Calculated properties

Task: estimate the PBEsol+DMFT result for the (001) face of orthorhombic Al4 Fe1 La1 (Pmma) (6.9 Å film).
Answer: long-time d-shell moment in the paramagnet (maximum over sites) 0.944 μ_B, max. d-shell μ_inst 1.854 μ_B and mass enhancement m*/m 1.528

Q: What does PET-MAD-S 1.6 (machine-learned potential) give for orthorhombic Cs3 F1 H2 (Immm)?
A: The incompressibility is 12 GPa.

Q: What does HISS give for the (110) face of tetragonal Al1 Nb1 Ni2 (P4/mmm) (17.6 Å film) (remark: doubtful: it includes the strain energy of another functional's geometry)?
A: The specific surface energy is 2.2 J m⁻².

Task: estimate the r²SCAN result for a (100)-oriented slab of Fe1 Ni8 Pt2 (about 12 Å thick (on the ordered crystal's own axes), with Co for the outermost Pt).
Answer: WF 4.3 eV

Task: estimate the PBEsol result for a substitutional Sn impurity at the Bi site (Sn_{Bi}) (4-fold site) in monoclinic Bi2 La1 Pd1 (C2/m) (1 in 16).
Answer: electronic density of states near the Fermi level (within about 0.4 eV) 0.542 states/eV per atom

Q: What does PET-OMat-S (machine-learned potential) give for a substitutional Pb impurity at the Sn site (Pb_{Sn}) (8-fold site) in orthorhombic Ag1 La2 Rh4 Sn3 (C222) (1 in 9)?
A: The substitutional energy is 0.7 eV.

Task: estimate the PBEsol result for a substitutional Os impurity at the Fe site (Os_{Fe}) in tetragonal Ca1 Fe1 Ru1 Si2 (I-4m2) (1 in 5).
Answer: electronic density of states near the Fermi level (within about 0.4 eV) 0.703 states/eV per atom

Q: What does r²SCAN give for rhombohedral Cd1 Pb3 S5 Sn1 (R3m) (remark: doubtful)?
A: The conduction-band effective mass is 0.19 m_e.

Q: What does HSE12s give for the (110) face of tetragonal Ir2 Ta1 Zr1 (P4/mmm) (10.5 Å film) (remark: doubtful: it includes the strain energy of another functional's geometry)?
A: The specific surface energy is 2.6 J m⁻².

Task: estimate the PBEsol result for orthorhombic Ge1 Pt1 Te1 (Pca21).
Answer: Voigt–Reuss–Hill shear modulus 68.74 GPa, Young's modulus (Voigt–Reuss–Hill average) 174.3 GPa, polycrystalline Poisson's ratio ν (Hill average) 0.268, longitudinal wave speed cL in a polycrystal 4.498 km s⁻¹, speed of sound (shear waves, polycrystal) 2.534 km s⁻¹ and Debye temperature (elastic) 307.0 K

Task: estimate the DD-r2SCANH result for ilmenite-type MgGeO3 (R-3).
Answer: calculated maximum gap around the Fermi energy 7.696 eV and calculated energy of the lowest unoccupied state relative to the highest occupied state 7.696 eV
Experiment gives MgGeO3 (Pbca) an optical gap of 5.68 eV (polycrystal, 295 K, diffuse reflectance).

Task: estimate the r2SCAN+SOC result for a substitutional Ga impurity at the In site (Ga_{In}) in tetragonal In1 Mg1 Zr2 (P4/mmm) (1 in 8).
Answer: electronic density of states near the Fermi level (within about 0.4 eV) 0.774 states/eV per atom

Task: estimate the LDA result for cubic Co8 In3 Mn4 Zn1 (Pm-3m).
Answer: MAE (positive for easy axis) 0.000 meV atom⁻¹, K_MCA (> 0 for an easy axis) 0.000 MJ/m³, element-resolved orbital moment for the most magnetic element 0.021 μ_B, enthalpy of mixing ΔH_mix from the Fm-3m end members MnCo2Zn and MnCo2In 6.452 meV atom⁻¹, polycrystalline Poisson's ratio ν (Hill average) 0.334 and longitudinal wave speed cL in a polycrystal 5.745 km s⁻¹

Q: What does r²SCAN give for monoclinic Au1 Pd3 Te8 (C2/m)?
A: The cell length a is 10.46 angstrom, the unit cell dimension b is 8.185 angstrom and the c-axis lattice parameter is 8.878 angstrom.

Q: What does r²SCAN give for cubic Ca6 Ir1 Sr2 (Fm-3m) (remark: doubtful)?
A: The electronic density of states near the Fermi level (within about 0.2 eV) is 0.722 states/eV per atom.

Q: What does mBEEF give for a neutral Sn antisite on the Hf site (Sn_{Hf}) (6-fold site) in hexagonal Hf3 N2 Sn1 (P63/mmc) (36-atom cell, from the pure elements) (remark: doubtful: it includes the strain energy of another functional's geometry)?
A: The E_form is 6.8 eV.

Q: What does MS1 give for hexagonal Ga1 La1 Pd1 (P-62m)?
A: The electronic density of states near the Fermi level (within about 0.4 eV) is 0.596 states/eV per atom.

Q: What does HSE12 give for triclinic Al1 B6 Nb7 (P-1) (close pair) (remark: doubtful: it includes the strain energy of another functional's geometry)?
A: The pair interaction energy (negative = attractive) is -0.131 eV.

Q: What does PBEsol give for the (10-10) face of trigonal Pd1 Pt1 Sb2 (P-3m1) (10.7 Å film) (remark: doubtful)?
A: The electronic density of states near the Fermi level (within about 0.2 eV) is 0.500 states/eV per atom.

Q: What does rev-vdW-DF2 give for the (10-10) face of hexagonal Au1 Cu2 Mg3 Y3 (P-62m) (12.8 Å film)?
A: The calculated band gap is 0.0 eV.

Q: What does HSE06 give for the (11-20) face of trigonal Al6 Cu1 Ni1 Pt2 (P3m1) (6.2 Å film)?
A: The calculated band gap is 0.0 eV.

Task: estimate the r2SCAN+rVV10 result for trigonal Mo6 Ta2 Ti1 (P-31m).
Answer: electronic density of states near the Fermi level (within about 0.4 eV) 0.676 states/eV per atom

Task: estimate the HSE06 result for the (001) surface of CsBeF3 (P212121) (6.5 Å film).
Answer: EA 0.5 eV

Task: estimate the r²SCAN result for the (001) surface of NaO2Cl (C2/c) (11.4 Å film).
Answer: ionization potential 5.3 eV